GGA-PBEsol predicts that Mg2CeLa in Fm-3m (-1% biaxial strain in the (001) plane) has a magnetic moment per atom of 0.22 Bohr magnetons per atom. GGA-PBE gives full-Heusler Co2MnSi (+2.25% shear strain between [110] and [001]) a magnetic moment per atom of 1.25 Bohr magnetons per atom. When unstrained Co2MnSi (Heusler L2_1, Fm-3m) is measured, the saturation moment per atom is 1.25 μB (low temperature magnetometry). PBE+U predicts that double perovskite Ba2MnMoO6 in Fm-3m has a magnetic moment per atom of 0.00 Bohr magnetons per atom. HSE06 hybrid DFT predicts that Sc2BiFeO6 in Cm (+2% biaxial strain in the (001) plane) has a magnetic moment per atom of 0.50 Bohr magnetons per atom. PBE+D3(BJ) gives TiVS4 in P-3m1 (on the lattice of TiSnS4) a magnetic moment per atom of 0.17 Bohr magnetons per atom. GGA-PBEsol gives VAu7 in Fm-3m a magnetic moment per atom of 0.42 Bohr magnetons per atom. rev-vdW-DF2 predicts that Fe3Co5Pt8 in Amm2 has a magnetic moment per atom of 1.27 Bohr magnetons per atom. TPSS predicts that Mn6InGaC2 in P4/mmm (-1.5% biaxial strain in the (001) plane) has a magnetic moment per atom of 0.97 Bohr magnetons per atom. GGA-PBE gives Li2CdMn3O8 in R-3m (+3% biaxial strain in the (11-20) plane, other dimensions held) a magnetic moment per atom of 0.64 Bohr magnetons per atom. DFT-LDA predicts that Hf3V2S10 in P-3m1 has a magnetic moment per atom of 0.14 Bohr magnetons per atom. GGA-PBEsol gives Er3AlN in Pm-3m a magnetic moment per atom of 1.59 Bohr magnetons per atom. GGA-PBEsol gives CoAg3 in Pmm2 (+1.5% uniaxial strain along [100]) a magnetic moment per atom of 0.42 Bohr magnetons per atom. GGA-PBE gives LiCr2InF8 in I422 (spins ferromagnetic) a magnetic moment per atom of 0.67 Bohr magnetons per atom. MS2 predicts that dipraseodymium trioxide in P-3m1 has a magnetic moment per atom of 0.80 Bohr magnetons per atom. optB88-vdW gives Sr2RuNbO6 in I4/m (-1.5% biaxial strain in the (001) plane) a magnetic moment per atom of 0.09 Bohr magnetons per atom. DFT-LDA predicts that zinc chromite in I4_1/amd has a magnetic moment per atom of 0.00 Bohr magnetons per atom. GGA-PBE gives CsCl-type iron monoaluminide a magnetic moment per atom of 0.35 Bohr magnetons per atom. GGA-PBE gives CoZn5O6 in P3m1 (-1% biaxial strain in the (0001) plane) a magnetic moment per atom of 0.25 Bohr magnetons per atom. GGA-PBE gives Co3PdB2 in Fmm2 (spins alternating (100) planes) a magnetic moment per atom of 0.00 Bohr magnetons per atom. DFT-LDA predicts that Be12V in I4/mmm (+1% biaxial strain in the (001) plane, other dimensions held) has a magnetic moment per atom of 0.00 Bohr magnetons per atom. GGA-PBE gives Mg3MnTe4 in P-4m2 (+2.25% biaxial strain in the (001) plane) a magnetic moment per atom of 0.00 Bohr magnetons per atom. mBJ gives rutile-type cobaltous fluoride a magnetic moment per atom of 0.00 Bohr magnetons per atom. DFT-LDA predicts that Cu4GaNbO8 in I-4m2 (remark: doubtful: the run may have ended in a false, metastable or unconverged electronic or spin state) has a magnetic moment per atom of 0.00 Bohr magnetons per atom. MS2 predicts that PbReSe4 in P3m1 (at 1.5 GPa) has a magnetic moment per atom of 0.13 Bohr magnetons per atom. DFT-LDA gives CrZrCN in R3m (-1.5% biaxial strain in the (0001) plane, other dimensions held) (remark: not the ground state) a magnetic moment per atom of 0.46 Bohr magnetons per atom. AM05 predicts that Pb2TiRuO6 in Pmm2 (+1.6% biaxial strain in the (001) plane) has a magnetic moment per atom of 0.04 Bohr magnetons per atom. r2SCAN meta-GGA predicts that TiNbO4 in P-4m2 (at 6 GPa) has a magnetic moment per atom of 0.17 Bohr magnetons per atom. PW91 gives β-NiMn (on the lattice of NiGa) a magnetic moment per atom of 2.18 Bohr magnetons per atom. HSEsol gives manganese monoselenide in R-3m (+1% biaxial strain in the (11-20) plane) a magnetic moment per atom of 0.00 Bohr magnetons per atom. HSE06 hybrid DFT predicts that TaCrN2 in P4/mmm (+4.5% biaxial strain in the (001) plane, other dimensions held) has a magnetic moment per atom of 0.74 Bohr magnetons per atom. WC predicts that manganese monotelluride in P6_3/mmc (at 1 GPa) has a magnetic moment per atom of 0.00 Bohr magnetons per atom. GGA-PBE predicts that Li3Co4O4F3 in I4/mmm has a magnetic moment per atom of 0.84 Bohr magnetons per atom.